- Pr2O2Se in #164: MS-B86bl atomic volume 19.5 Å³/atom; vs measured: volume = 19.66 Å³/atom (diffraction)